Computed values

the sodium aluminum phosphide Na3AlP2 in Ibam, no. 72 was studied in r2SCAN meta-GGA, where its volume equals 22.3 Å³ per atom. In experiments on Na3AlP2 (Ibam), the volume is 22.63 Å³/atom (diffraction).
Within r2SCAN meta-GGA, the Sr-Ca-Zn compound SrCaZn in P4/nmm, no. 129 is found to have a volume of 34.8 Å³ per atom.
the Ti-Fe-Ga compound TiFe2Ga in Fm-3m, no. 225 was studied in DFT (PBEsol), where its volume equals 11.9 Å³ per atom. As measured, TiFe2Ga (Fm-3m) has a volume of 12.54 Å³/atom (diffraction).
Within DFT (PBEsol), ordered ScTe0.5Se1.5 in Cm, no. 8 is found to have a volume of 22.0 Å³ per atom.